DFT results

Formula; Space group; Method; Average volume per atom [A^3/atom]; measured
K4BiSbO5; Amm2; optB88-vdW; 22.0; -
Nb2ZrSr3O9; P-3m1; r2SCAN; 13.5; -
Ni2Fe3; C2/m; PET-OMat-S (machine-learned potential); 11.4; -
Cd2BaSb2; P-3m1; MACE-MPA-0 (machine-learned potential); 33.2; -
ordered BaSi1.75Ge0.25; C2; PBEsol; 25.2; -
ordered Sn0.2Ge0.8Se0.4Te0.6; Cm; PBEsol; 25.3; -
Si5Ge3Sn2; Imm2; GFN1-xTB (tight binding); 24.5; -
BiGaO3; R3c; PBE; 12.7; -
zinc-blende Si0.5Ge0.5; -; PBE; 21.9; -
SrCsCl3; Cmcm; PBEsol; 33.2; -
ordered Hf0.5Zr0.5O2; P21; AM05; 11.1; -
CsKTl2O2; P-1; r2SCAN; 26.6; -
HfO2; P42/nmc; SevenNet-0 (machine-learned potential); 11.3; HfO2 (P21/c): volume = 11.53 Å³/atom (diffraction)
NiMg3C4; Immm; PBEsol; 10.5; -
LiSr3; Fm-3m; PBEsol; 45.5; -
PdCs2C2; P-3m1; MACE-MPA-0 (machine-learned potential); 29.9; volume = 29.02 Å³/atom (diffraction)
PtCo3Si4; R3; MACE-MPA-0 (machine-learned potential); 11.7; -
TiSiN2O; Cm; PBE; 13.3; -
Al2InScZn2O8; C2/m; MACE-MPA-0+D3(BJ) (machine-learned potential); 11.1; -
CoNiB2; C2/m; PET-OMAD-S (machine-learned potential); 7.7; -
Ge4AsS2Cl; Pm; rev-vdW-DF2; 22.2; -
BiYO3; P3m1; PET-MAD-S 1.6 (machine-learned potential); 14.4; -
Sn3SeTe2; C2/m; PBEsol; 29.3; -
CdHgPCl; R3m; PET-MAD-S 1.6+D3(BJ) (machine-learned potential); 27.3; -
Pd; Fd-3m; r2SCAN; 15.8; Pd (Fm-3m): volume = 14.75 Å³/atom (diffraction)
MgSnAs2; R3m; SevenNet-l3i5 (machine-learned potential); 28.5; -
ZrMg; R-3m; PBEsol; 21.7; -
TiZr2GeO8; Pmmm; WC; 11.4; -
ordered Ta0.5Nb0.5N; P-6m2; PET-OMAD-S (machine-learned potential); 10.4; -
FeB-type TiSi; -; PBEsol; 14.6; -
Sn; I41/amd; PBE; 36.8; Sn (I4/mmm): volume = 29.51 Å³/atom (diffraction)
PbZrBa2O6; P4/mmm; LDA; 14.8; -